- SrAuSb in P-6m2, +0.8% uniaxial strain along [11-20]: PBEsol lowest optical phonon frequency at Γ (imaginary shown as negative) 28.48 cm^-1
- ordered Ga$_{0.6}$In$_{0.4}$Bi in I-4m2, (100) plane strained biaxially by +2.4%, remaining dimensions unchanged: HSE12 average DOS within approximately ±0.2 eV of the Fermi level 0.036 states/eV per atom, strain energy 11.64 meV atom⁻¹, ⟨σ$_∥$⟩ (tension positive) 2.127 GPa
- LiSnBr$_3$ in P2$_1$/m, +1.12% [100]/[010] shear strain: LDA computed energy gap 2.33 eV
- In$_3$Al$_2$P$_3$As$_2$ in Imm2: r2SCAN (remark: without LO-TO splitting) highest phonon wavenumber at q = 0 (without LO–TO splitting) 415 cm^-1
- MoNi$_3$ in P6$_3$/mmc: r2SCAN computed energy gap 0.00 eV
- BeZn$_4$S$_4$Te in R3m: GW (G0W0@r2SCAN) computed direct band gap 1.640 eV
- ordered Si$_{0.5}$Ge$_{0.5}$ in Pmma: r2SCAN (remark: without LO-TO splitting) highest phonon wavenumber at q = 0 (without LO–TO splitting) 487 cm^-1 [observed: Si0.5Ge0.5 (diamond-type random alloy, Fd-3m): highest zone-centre phonon = 490 cm⁻¹ (film, 300 K, Raman scattering)]
- LiBaOH in P4/nmm: mBEEF volume 14.7 Å³/atom
- GdHBr$_2$ in P6$_3$/mmc: r2SCAN+D3(BJ) formation energy from the elements -1.88 eV/atom
- MnCu$_4$In in F-43m, +3% [110] uniaxial strain: HSE06 average DOS within approximately ±0.2 eV of the Fermi level 0.305 states/eV per atom, spin polarisation in the vicinity of the Fermi level 15.11 %, largest on-site spin moment 4.579 μ_B, strain energy 5.213 meV atom⁻¹, uniaxial stress (+ tensile, − compressive) 3.466 GPa [observed: unstrained MnCu4In (P63mc): ordered moment = 4.5 μB (for Mn, at 22 K, by neutron diffraction)]
- MgSnP$_2$O$_8$ in C2/m, -1% isotropic strain within the (100) plane: PBEsol strain energy 1.547 meV atom⁻¹, ⟨σ$_∥$⟩ (tension positive) -2.199 GPa
- AgCu in R-3m: r2SCAN average DOS within approximately ±0.2 eV of the Fermi level 0.273 states/eV per atom, mean carrier speed at the Fermi energy 12.81 10⁵ m/s, direction-averaged Drude plasma frequency 9.052 eV, in-plane Drude plasma frequency 9.137 eV, Drude ħω_p (c-axis component) 8.881 eV, product of resistivity and electron mean free path, averaged over directions 7.786 10⁻¹⁶ Ω m²
- Ba2ZrPbO6 in I4/m: r2SCAN+rVV10 electron effective mass 0.38 m₀
- CsKS in F-43m: mBEEF formation energy from the elements -1.18 eV/atom
- Rb$_2$CAs$_2$ in C2/m: r2SCAN mean first-shell distance at the As site 1.761 angstrom
- LuInTe2 in R3m: WC (remark: doubtful: it includes the strain energy of another functional's geometry) formation energy from the elements -0.84 eV/atom